Computed values

With PET-OMat-S (machine-learned potential), we obtain for Ni4GeSi3 [R3] (-2.4% biaxial strain in the (0001) plane) a mean atomic volume of 12 Å³ per atom.
With PBE+D3(BJ), we obtain for HfMoS$_{4}$ [Pm] a unit cell dimension a of 5.832 Å, a b-axis length of 3.301 Å, a unit-cell parameter c of 6.154 Å, a volumetric mass density of 5.934 g cm⁻³, a nearest-neighbor distance averaged over all atoms of 2.444 Å and a cell angle beta (conventional cell) of 108.0 deg.
With PBE0, we obtain for fluorite-type magnesium fluoride [Fm-3m] (at 8 GPa) a computed smallest direct gap of 10.69 eV. In the lab, MgF2 (P42/mnm) at ambient pressure shows a band gap of 12.2 eV.
With PBE+D3(BJ), we obtain for MoSSe [P-6m2] a mean atomic volume of 18 Å³ per atom.
Calculations on MgZn$_{4}$CdTe$_{6}$ [C2] with PBE0@PBE yield a computed band gap of 2.8 eV.
Calculations on KCu$_{4}$O$_{3}$ [P4/mmm] with GGA-PBEsol yield a volumetric mass density of 5.330 g cm⁻³, a nearest-neighbor distance averaged over all atoms of 2.143 Å, a unit cell dimension a of 3.685 Å, a unit-cell parameter c of 7.829 Å and a mean radius of the first coordination shell around the oxygen site of 2.105 Å.
With PET-OMat-S (machine-learned potential), we obtain for silver chromium disulfide (AgCrS$_{2}$) [R3m] (remark: without LO-TO splitting) a highest Γ-point phonon frequency of 365 cm-1.
Calculations on h-boron nitride [P6$_{3}$/mmc] (+1% (0001) biaxial strain, out-of-plane dimension fixed) with r2SCAN meta-GGA yield a computed smallest direct gap of 4.058 eV. Experiment gives BN (hexagonal (h-BN), P63/mmc) a smallest direct gap of 6.45 eV (film, doped, 300 K, photocurrent excitation spectroscopy).
With GGA-PBE, we obtain for CoCu$_{2}$Al$_{3}$ [P4/mmm] (remark: doubtful: it includes the strain energy of another functional's geometry) a ΔE$_{f}$ of -0.3 eV/atom.
Calculations on Cd$_{3}$InAlO$_{6}$ [R3m] with GGA-PBEsol yield a ΔE$_{f}$ of -1.6 eV/atom.
With r2SCAN meta-GGA, we obtain for LaYTi2O6 [P4/mmm] a ΔE$_{f}$ of -3.4 eV/atom.
Calculations on ordered Ti$_{0.5}$Zr$_{0.5}$O$_{2}$ [Cmmm] (fixed HfZrO$_{4}$ cell) with DFT-LDA (remark: doubtful) yield an electron effective mass m* of 1.03 m_e.
With DFT-LDA, we obtain for ZrTiCo$_{2}$Sb$_{2}$ [P-4m2] a m$_{h}$* (harmonic average over directions) of 1.201 m_e, a Hill shear modulus of 83.54 GPa, a Young's modulus (Voigt–Reuss–Hill average) of 213.8 GPa, a second-order elastic constant C$_{11}$ of 271.5 GPa and a second-order elastic constant C$_{12}$ of 122.9 GPa.
Calculations on CrFePt2P2 [P-62m] with PET-OMat-S (machine-learned potential) yield a second-order elastic constant C$_{11}$ of -187.8 GPa, a second-order elastic constant C$_{12}$ of 481.8 GPa, a second-order elastic constant C$_{13}$ of 129.0 GPa, a second-order elastic constant C$_{33}$ of 144.5 GPa and a second-order elastic constant C$_{44}$ of 42.03 GPa.
With GGA-PBEsol, we obtain for Ni2MnGa [Fm-3m] (-0.75% uniaxial strain along [111]) a mean atomic volume of 12 Å³ per atom.
With LAK, we obtain for LiAlNb$_{2}$O$_{6}$ [Pmm2] (at 8 GPa) a computed band gap of 0.0 eV.
With rSCAN, we obtain for KTaO3 [Pm-3m] a computed smallest direct gap of 2.874 eV. When KTaO3 (Pm-3m) is measured, the smallest direct gap is 4.35 eV (single crystal, spectroscopic ellipsometry).
With PW91, we obtain for scandium tantalate (ScTaO$_{4}$) [P-4m2] (remark: doubtful) an electron effective mass m* of 0.69 m_e.
With PBE+D3(BJ), we obtain for HgAgBrI [P3m1] a mean atomic volume of 30 Å³ per atom.
With GGA-PBEsol, we obtain for AgCu$_{2}$Ga [P4/mmm] (+3% (001) biaxial strain, out-of-plane dimension fixed) (remark: doubtful) a strain energy of 18.28 meV/atom.
Calculations on HfPtSe4 [C2/m] (-1% biaxial strain in the (100) plane) with r²SCAN+rVV10 yield a mean atomic volume of 24 Å³ per atom.
Calculations on lead zirconate (PbZrO$_{3}$) [Pm-3m] (at 5 GPa) with r2SCAN meta-GGA (remark: doubtful) yield a m$_{h}$* (harmonic average over directions) of 0.484 m_e.
Calculations on ZnAl$_{2}$ [P-3m1] with GGA-PBEsol yield a mean density of states in a window of roughly ±0.2 eV centred on E$_{F}$ of 0.345 states/eV per atom and a mean Fermi speed of 12.85 10⁵ m/s.
Calculations on In$_{5}$AlP$_{2}$As$_{4}$ [Pm] with GGA-PBE yield a unit cell dimension a of 7.396 Å, a b-axis length of 4.256 Å, a unit-cell parameter c of 10.45 Å, a volumetric mass density of 4.859 g cm⁻³, a nearest-neighbor distance averaged over all atoms of 2.574 Å and a cell angle beta (conventional cell) of 90.00 deg.